First-principles data

When L12 Fe3Pt (space group Pm-3m, no. 221) (-1.2% biaxial strain parallel to (110)) is calculated with TM, the atomic volume is 13 Å^3/atom. In experiments on unstrained Fe3Pt (Pm-3m), the volume is 14.49 Å³/atom (diffraction). We ran SevenNet-l3i5+D3(BJ) (machine-learned potential) on LiZnAsO4 (space group I-4, no. 82) (same cell size and shape as LiZnPO4) (remark: without LO-TO splitting) and found that its highest Γ-point phonon frequency is 802 cm-1. When TiRh (space group P2/m, no. 10) is calculated with optB88-vdW (remark: doubtful: it includes the strain energy of another functional's geometry), the enthalpy of formation is -0.8 eV per atom. In the lab, TiRh (phase not stated) shows a formation enthalpy of -143 kJ/mol (calorimetry at 1400 K, high-temperature mixing calorimetry). When ordered Sc0.5Ga0.5N (space group Pmmn, no. 59) is calculated with HSE06, the theoretical E_g^dir is 2.717 eV. We ran r2SCAN+rVV10 on CoGa2Se4 (space group I-42m, no. 121) (+0.75% biaxial strain parallel to (001)) and found that its magnetic moment per atom is 0.0 μB per atom. We ran PET-MAD-S 1.6 (machine-learned potential) on Au3AsSe4 (space group P-43m, no. 215) and found that its enthalpy of formation is 0.2 eV per atom. We ran PBEsol on ordered Si0.5Ge0.5 (space group P6_3/mmc, no. 194) and found that its atomic volume is 18 Å^3/atom. When Al4NP3 (space group Amm2, no. 38) (external pressure of 12 GPa) is calculated with r2SCAN, the maximum first-shell bond length around aluminum is 2.222 Å and the volume strain ε_V is -9.254 %.